compound & symmetry & expt. & theory & calculated band-gap energy [eV] \\
\hline
orthorhombic-I zirconium dioxide & - & ZrO2 (P21/c): band gap 5.5 eV & r²SCAN & 4.1 \\
InGa$_5$(OH)$_6$F$_{12}$ & No. 147 & - & r²SCAN & 4.1 \\
K$_4$H(OH)$_3$ & No. 160 & - & HSE & 5.3 \\
W$_9$O$_{25}$ & No. 10 & - & HSE & 0.0 \\
Li$_2$CoN & No. 164 & - & r²SCAN & 0.1 \\
Y2Hf2O7 & Ama2 & - & HSE & 5.5 \\
Th4Ge3 & I-43d & - & r²SCAN & 0.0 \\
MgCdZn$_2$Be$_4$Te$_8$ & No. 1 & - & HSE & 2.8 \\
magnesium orthotellurate & No. 33 & - & HSE & 4.8 \\
AgTiO$_2$F perovskite & - & - & DD-RSH-CAM with spin-orbit coupling & 3.6 \\
Li$_3$Sb$_2$(PO$_4$)$_3$ & No. 14 & - & DD-r2SCANH with spin-orbit coupling & 6.6 \\
BeZnAsI & P3m1 & - & HSE & 1.4 \\